Zr₃Ta₂C₅ (space group C2/m), neutral Vac_Zr (site 2 of 2), 30-atom cell, from the pure elements | DFT (PBE) | formation enthalpy: 6.27 eV
SiO2 (space group I41/amd), B substituting for Si, 1 in 10 | DFT-LDA | calculated largest eigenvalue gap in the neighborhood of the Fermi level: 5.706 eV | calculated E_LUMO − E_HOMO: 0.000 eV [experimental value: undoped SiO2 (quartz, P3121): band gap 9.0 eV (approximate)]
ordered Mg₀.₅Cd₀.₅S₀.₅Se₀.₅(112̄0) surface (space group P3m1), 6.2 Å film | DFT (r2SCAN) | calculated Eg^dir: 2.771 eV
TiTaRu₄Al₂(112̄0) surface (space group R3̄m), 6.4 Å film | DFT (r2SCAN) (remark: doubtful: it includes the strain energy of another functional's geometry) | surface energy γ: 2.74 J m⁻²
BiBr₃ (bismuth(III) bromide), 2D slab | DFT (PBEsol) | calculated bandgap energy: 2.95 eV
ordered In₀.₂₅Ga₀.₅Al₀.₂₅Sb (space group Pmm2), Te_Sb (next to 2 Ga and 2 In), 1 in 16 | DFT (PBEsol) | a-axis lattice constant: 4.400 Å | b-axis lattice constant: 8.875 Å | lattice parameter c: 6.261 Å | average distance from the dopant site to its 4 nearest neighbors: 2.828 Å | change in average atomic volume: 1.204 %
tetragonal Mn2As (space group P4/nmm), (001) surface, 6.3 Å film | DFT (r2SCAN) | work function Φ: 3.74 eV
CsCu₂I₃ (space group Cmcm), neutral Csᵢ, 24-atom cell, from the pure elements | PBEsol+D3(BJ)-ATM (remark: doubtful: it includes the strain energy of another functional's geometry) | formation enthalpy: -0.65 eV
MnP-type nickel monogermanide | DFT (PBEsol) | a-axis lattice constant: 5.321 Å | b-axis lattice constant: 3.433 Å | lattice parameter c: 5.739 Å | volumetric mass density: 8.321 g cm⁻³ | mean nearest-neighbor separation: 2.322 Å | smallest interatomic separation: 2.322 Å [experimental value: a = 5.381, b = 3.428, c = 5.811 Å (on the paper's own axes)]
SiC (space group I4/mmm), neutral Si vacancy, under +2% of biaxial strain in the (001) plane, 32-atom cell, Si-rich | SevenNet-l3i5 (machine-learned potential) | formation enthalpy: 1.21 eV
ordered TaWSe₂.₅Te₁.₅ (space group P3m1) | PBE+D3(BJ) | a-axis lattice constant: 3.407 Å | lattice parameter c: 26.29 Å
SnO (tin(II) oxide) (space group Pmn2₁), 2D slab, 2 layers | r2SCAN+rVV10 (remark: doubtful) | vertical height h between the lowest and highest atoms: 8.435 Å
ordered Ge₀.₇₅Si₀.₂₅O₂ (space group C2), neutral Vac_O (site 1 of 4), 24-atom cell, from the pure elements | DFT (PBEsol) (remark: doubtful: it includes the strain energy of another functional's geometry) | formation enthalpy: 3.15 eV
MgHgS2 (space group R3m), Al substituting for Hg, under +1.5% of biaxial strain in the (0001) plane ({111} on the underlying cubic axes), 1 in 7 | DFT-LDA | substitutional energy: -1.54 eV
Al3As2PO12 (space group C2) | MACE-MPA-0+D3(BJ) (machine-learned potential) | E_f: -2.39 eV/atom
BiNbS₂Se₂ (space group Pm) | r2SCAN+rVV10 (remark: doubtful: the gap is so narrow that the bands may be inverted) | harmonic mean of the directional hole effective masses: 0.312 m0
LaRu₂Si₂ (space group I4/mmm), neutral Vac_La, 25-atom cell, from the pure elements | DFT (PBEsol) | formation enthalpy: 5.15 eV
Sb₂Se₂Te (space group R3̄m), 2D slab, 2 layers | r2SCAN+D3(BJ) (remark: doubtful: the k-points may have missed a band edge, or a crossing of bands) | electron effective mass m*: 0.11 m0
BaCa2F6 (space group Immm) | PET-MAD-S 1.6 (machine-learned potential) | atomic volume: 15.5 A^3/atom
AgCuCl₂(112̄0) surface (space group P3m1), 7.9 Å film | hybrid DFT (HSE06) | VBM depth below vacuum: 6.59 eV
TlBS₃(0 1 0) surface (space group P2₁/c), 17.6 Å film | DFT-LDA (remark: doubtful: it includes the strain energy of another functional's geometry) | surface energy γ: 0.14 J m⁻²
LaSe (lanthanum monoselenide), (110) thin film, about 8 Å thick, with Pb for the outermost La | DFT (PBEsol) | density of states N(E) averaged over approximately EF ± 0.2 eV: 0.543 states/eV per atom
1T-vanadium(IV) sulfide, 2D slab, 1 layer | rev-vdW-DF2 | density of states N(E) averaged over approximately EF ± 0.2 eV: 0.790 states/eV per atom
TiTa2NbC4 (space group R3m), Hf substituting for Ti, 1 in 4 | PET-OMat-S (machine-learned potential) | substitutional energy: -0.11 eV
C49-titanium disilicide(0 0 1) surface, 5.4 Å film | DFT (PBE) | surface energy γ: 1.70 J m⁻²
Mg5CdSeTe5 (space group Cm) | MACE-MPA-0+D3(BJ) (machine-learned potential) | atomic volume: 32.2 A^3/atom
PbSiGe₂(112̄0) surface (space group R3m), 8.3 Å film | DFT (PBEsol) | work function Φ: 4.60 eV
LiSrTiH₆ (space group F4̄3m), neutral Vac_Sr, 36-atom cell, from the pure elements | DFT (PBEsol) | formation enthalpy: 0.81 eV
ordered AlAs₀.₅Sb₀.₅(112̄0) surface (space group R3m), 10.6 Å film | DFT (PBE) | VBM depth below vacuum: 4.98 eV
GaAlNAs(112̄0) surface (space group R3m), 7.1 Å film | MACE-MPA-0 (machine-learned potential) | surface energy γ: 0.31 J m⁻²
Fe₂PCl (space group P4mm), 2D slab, 2 layers | DFT-LDA | net magnetization: 1.20 μ_B/atom
TiCoSi (space group Pnma), (100) surface, 9.1 Å film | DFT (r2SCAN) | work function Φ: 4.92 eV